Computed values

r2SCAN meta-GGA run on chalcopyrite AgGaSe2 (I-42d), at 1 GPa finished: calculated Eg (direct) = 0.854 eV; vs observed: AgGaSe2 (I-42d) at ambient pressure: band gap 1.8 eV (powder, optical band gap)